DFT results

With DFT-PBEsol, we obtain for C2 S1 Se1 Y4 (space group R3m, rhombohedral) (2/2 superlattice) a volume of 19.1 Å³ per atom. Calculations on FePdNi2 (space group P4/mmm) with MS1 yield a volume of 12.0 Å³ per atom. With DFT-r2SCAN, we obtain for Ni1 Ru1 Si2 Sr1 (space group I-4m2, tetragonal) a volume of 17.5 Å³ per atom. Calculations on Pt2 Sb2 Sr1 (space group P4/nmm, tetragonal) with DFT-r2SCAN yield a volume of 23.4 Å³ per atom. With PET-MAD-S 1.6 (machine-learned potential), we obtain for Au1 Pd1 Pt1 Zn1 (space group P4/mmm, tetragonal) (1/1 superlattice) a volume of 15.3 Å³ per atom. With DFT-PBEsol, we obtain for Cu3 Ni3 Ti4 (space group Cmme, orthorhombic) (2/2 superlattice) a volume of 12.9 Å³ per atom. Calculations on 2H-SnS2 with r²SCAN+D3(BJ) yield a volume of 23.0 Å³ per atom. With DFT-PBEsol, we obtain for Bi1 Sc1 (space group P63/mmc, hexagonal) a volume of 26.5 Å³ per atom. Calculations on Ba2CrWNi2As4 (space group C222) (1 + 1 superlattice) with SevenNet-0 (machine-learned potential) yield a volume of 21.4 Å³ per atom. Calculations on Ni4 Rh1 Ti1 (space group F-43m, cubic) with WC yield a volume of 11.8 Å³ per atom. Calculations on L12 Ni3Ge (space group Pm-3m, cubic) with LAK yield a volume of 11.6 Å³ per atom. With DFT-PBEsol, we obtain for Cu3 Ni1 (space group I4/mmm, tetragonal) a volume of 11.0 Å³ per atom. With DFT-HSE06, we obtain for In1 Nb1 O4 (space group P21212, orthorhombic) a volume of 12.1 Å³ per atom. In experiments on In1 Nb1 O4 (P2/c), the volume is 11.96 Å³/atom (diffraction). With PET-OMAD-S+D3(BJ) (machine-learned potential), we obtain for Ba1 Bi1 H1 Zn1 (space group P3m1, trigonal) a volume of 22.5 Å³ per atom. Calculations on ZrTaSiGe3 (space group Pmm2) (2 + 2 superlattice) with PET-MAD-S 1.6 (machine-learned potential) yield a volume of 16.6 Å³ per atom. Calculations on Ca1 La1 Se1 Te1 (space group P4/mmm, tetragonal) (3/3 superlattice) with PET-OMAD-S (machine-learned potential) yield a volume of 29.3 Å³ per atom. With CHGNet 0.3.0 (machine-learned potential), we obtain for Mo1 O8 Sn2 W1 (space group Imm2, orthorhombic) (1/1 superlattice) a volume of 12.6 Å³ per atom. With DFT-PBEsol, we obtain for Ag1 Mo1 Nb2 Ru4 (space group P4/mmm, tetragonal) a volume of 15.0 Å³ per atom. Calculations on Mo3 Sn2 V3 (space group R-3, rhombohedral) (2/2 superlattice) with DFT-r2SCAN yield a volume of 15.7 Å³ per atom. With DFT-PBEsol, we obtain for Ni1 Y1 (space group P63/mmc, hexagonal) a volume of 20.0 Å³ per atom. When Ni1 Y1 (Pnma) is measured, the volume is 20.34 Å³/atom (diffraction). With DFT-HSE06, we obtain for Ta2Zn3Pt3 (space group Pmm2) (1 + 1 superlattice) a volume of 15.5 Å³ per atom. Calculations on N1 Y3 Zn1 (space group P4/mmm, tetragonal) with PET-OMat-S (machine-learned potential) yield a volume of 20.9 Å³ per atom. Calculations on Ca1 Pt2 Sb2 (space group P4/nmm, tetragonal) with DFT-r2SCAN yield a volume of 22.7 Å³ per atom. With DFT-PBEsol, we obtain for tetragonal perovskite PbTiO3 (remark: doubtful: it relaxed to a cell whose proportions differ from the given one's by over 8%) a volume of 12.6 Å³ per atom. As measured, it has a volume of 12.67 Å³/atom (158 K, diffraction). With PET-OMat-S (machine-learned potential), we obtain for TiNbAl2 (space group P4/mmm) (2 + 2 superlattice) a volume of 16.6 Å³ per atom. With SevenNet-0 (machine-learned potential), we obtain for Al1 Cr1 Nb1 V1 (space group Ama2, orthorhombic) a volume of 14.7 Å³ per atom. Calculations on CsNaZn2P2 (space group P4mm) with PET-OMat-S (machine-learned potential) yield a volume of 25.1 Å³ per atom. With DFT-PBEsol, we obtain for Al1 Au1 Pt1 (space group Cmmm, orthorhombic) (1/1 superlattice) a volume of 15.3 Å³ per atom. Calculations on Al1 Au1 (space group P21/m, monoclinic) with DFT-HSE06 yield a volume of 17.0 Å³ per atom. With DFT-r2SCAN, we obtain for Ta1 Ti1 (space group P-3m1, trigonal) (2/2 superlattice) a volume of 17.9 Å³ per atom. With DFT-r2SCAN, we obtain for Mg2Zn2SSe3 (space group Cm) a volume of 23.6 Å³ per atom. Calculations on Sn1 Y1 (space group Cmcm, orthorhombic) with MACE-MPA-0 (machine-learned potential) yield a volume of 27.7 Å³ per atom.